Computed values

MoFe₂Al (space group I4/mmm), -4.5% (001) biaxial strain; PBE; largest local spin magnetic moment μ_spin 0.000 Bohr magnetons; ΔE vs. the undeformed cell 43.67 meV per atom; mean in-plane normal stress in the tension-positive convention -2.202 GPa
BaPbTi2O6 (space group Amm2); PBE; ΔEf -2.7 eV/atom
HfGeO₄ (space group P4̄2₁m); PBE; V/N 11 Å3/atom [lab value: HfGeO4 (I41/a): volume = 10.34 Å³/atom (diffraction)]
La₂TiFeO₆ (space group P4/mmm); r²SCAN; near-Fermi-level density of states (DOS, window half-width ≈ 0.2 eV) 0.228 states/eV per atom; electron spin polarization in an energy window around EF -99.60 %; largest local spin magnetic moment μ_spin 3.832 Bohr magnetons
W₂MoSi₆ (space group C2/m), -0.75% uniaxial strain parallel to [100]; PET-OMat-S (machine-learned potential); V/N 14 Å3/atom
Mo₂S₃Se (space group P3m1); r²SCAN; calculated Eg (direct) 1.438 eV
CdO, sheet; LDA; near-Fermi-level density of states (DOS, window half-width ≈ 0.2 eV) 0.094 states/eV per atom
Sc2In2AlN5 (space group R3m); PBEsol; electron band mass 0.59 m₀
CaGaAl₂As (space group P3m1), -3% uniaxial strain parallel to [0001]; PBE; V/N 22 Å3/atom
Al₈Te₃Se₃S₂ (space group P3m1); MACE-MPA-0+D3(BJ) (machine-learned potential); Hill shear modulus 14.29 GPa; Young's modulus (Voigt–Reuss–Hill average) 36.79 GPa; C11 64.66 GPa; C12 22.65 GPa; C13 17.22 GPa; C33 32.56 GPa
LiBiO₃ (space group R3c), lattice parameters set to LiNbO₃ values; PBE; calculated electronic band gap 1.1 eV [lab value: unstrained LiBiO3 (Pccn): optical gap = 1.63 eV (diffuse reflectance)]
PbHgTe₂ (space group R3̄m); PBEsol; near-Fermi-level density of states (DOS, window half-width ≈ 0.2 eV) 0.353 states/eV per atom; ⟨vF⟩ 7.078 10⁵ m/s